Benchmark for RbFeCl4 (Pnma)

Volume
- calculated, r2SCAN+U+rVV10: 29.72 Å³/atom
- lab: 31.08 Å³/atom (293 K, diffraction)